DFT results

Calculations on white tin (tin) ((001)-plane biaxial strain: +0.8%) with PET-OMAD-S (machine-learned potential) yield a cell volume per atom of 27 Å^3/atom. As measured, unstrained Sn (I41/amd) has a volume of 27.06 Å³/atom (298 K, diffraction).
With AM05, we obtain for Cd<sub>2</sub>SSe (space group P-4m2, no. 115) (+1% [001] uniaxial strain) a cell volume per atom of 27 Å^3/atom.
Calculations on GaB2N2P (space group I-4m2) (+2.4% biaxial strain in the (001) plane) with DFT-PBEsol yield a cell volume per atom of 10 Å^3/atom.
Calculations on Ti2TaWN2 (space group P4mm) with DFT-PBE yield a cell volume per atom of 12 Å^3/atom.
With DFT-PBEsol, we obtain for CrB-type scandium monosilicide (space group Cmcm, no. 63) a cell volume per atom of 18 Å^3/atom.
With revPBE, we obtain for zinc-blende indium phosphide (space group F-43m, no. 216) (-1.5% [001] uniaxial strain) a cell volume per atom of 27 Å^3/atom. As measured, unstrained InP (F-43m) has a volume of 25.03 Å³/atom (diffraction).
Calculations on δ′-LiAl<sub>3</sub> (space group Pm-3m, no. 221) with PET-OMat-S (machine-learned potential) yield a cell volume per atom of 16 Å^3/atom.
Calculations on niningerite (magnesium sulfide) with PBE+D3(BJ) yield a cell volume per atom of 18 Å^3/atom. Experiment gives MgS (Fm-3m) a volume of 17.61 Å³/atom (diffraction).